## Cu2HgSnTeSe3 (space group Cm, No. 8)
HISS results
cell volume per atom: 25.9 Å^3/atom

## CaAgAs (space group P63mc)
r2SCAN results
cell volume per atom: 22.2 Å^3/atom
lab value: CaAgAs (P-62m): volume 21.32 Å³/atom (diffraction)

## SrScZn2Ga2 (space group P-3m1, No. 164)
SevenNet-l3i5 (machine-learned potential) results
cell volume per atom: 21.4 Å^3/atom

## ordered Ga1.5Al1.5BSb4 (space group R3m, No. 160)
PBEsol results
cell volume per atom: 26.0 Å^3/atom

## CaMg3AsSe2Cl (space group Immm)
PBE0 results
cell volume per atom: 22.3 Å^3/atom

## Hf2Al (space group P-62m)
PET-MAD-S 1.6 (machine-learned potential) results
cell volume per atom: 20.6 Å^3/atom

## Hf2Au3Li (space group P4mm, No. 99)
r²SCAN+D3(BJ) results
cell volume per atom: 17.7 Å^3/atom

## LuOBr (space group P4/nmm, No. 129)
HSE06+D3(BJ) results
cell volume per atom: 18.8 Å^3/atom
lab value: volume 19.73 Å³/atom (293 K, diffraction)

## ScCo3C (space group Pm-3m, No. 221)
LDA results
cell volume per atom: 10.4 Å^3/atom

## tetragonal beta-Bi2O3
PET-OMat-S (machine-learned potential) results
cell volume per atom: 18.7 Å^3/atom
lab value: volume 16.91 Å³/atom (diffraction)

## InCdBiBr5Cl (space group P1, No. 1)
r2SCAN results
cell volume per atom: 35.5 Å^3/atom

## CaAu2In2 (space group I4/mmm)
PET-OMat-S (machine-learned potential) results
cell volume per atom: 24.4 Å^3/atom

## ZnAl4P4S (space group R3m, No. 160)
HSE06 results
cell volume per atom: 20.4 Å^3/atom

## IrPS (space group P213), +3.6% uniaxial strain along [001]
MS0 results
cell volume per atom: 15.3 Å^3/atom

## ordered Ga0.25Al0.75P0.25As0.75 (space group Cm, No. 8)
PET-OMat-S (machine-learned potential) results
cell volume per atom: 22.9 Å^3/atom

## ZrPdLi (space group Fmm2, No. 42)
r2SCAN results
cell volume per atom: 17.2 Å^3/atom